| Compound | Symmetry | Functional | Atomic volume [Å3/atom] | experimental value |
|---|---|---|---|---|
| Nd3TaO7 | Cmcm | DFT-r2SCAN | 14 | Nd3TaO7 (C2221): volume = 14.38 Å³/atom (298 K, diffraction) |
| Ba | Im3̄m, #229 | r2SCAN+rVV10 | 63 | volume = 63.44 Å³/atom (300 K, diffraction) |
| Al₇Ca₂ | R3̄m, #166 | DFT-r2SCAN | 20 | - |
| Al₂Co | Fd3̄m, #227 | revTPSS | 13 | - |
| Pt₆FeTa | P4/mmm, #123 | DFT-r2SCAN | 15 | - |
| PdCuAsSe₂ | P2₁/c, #14 | DFT-r2SCAN | 22 | - |
| Bi₂Sr₂Se₅ | P3̄m1, #164 | vdW-DF-cx | 29 | - |
| Ag₃BaTe₃ | Immm, #71 | r2SCAN+rVV10 | 30 | - |
| GaCsS₃ | P2₁/c, #14 | r2SCAN+rVV10 | 28 | - |
| Al₂GaAg | R3̄m, #166 | DFT-r2SCAN | 17 | - |
| Ni₂CaO₄ | Cmcm, #63 | DFT-r2SCAN | 10 | - |
| AlNaSe₂ | I4̄2d, #122 | r2SCAN+rVV10 | 26 | AlNaSe2 (C2/c): volume = 24.88 Å³/atom (diffraction) |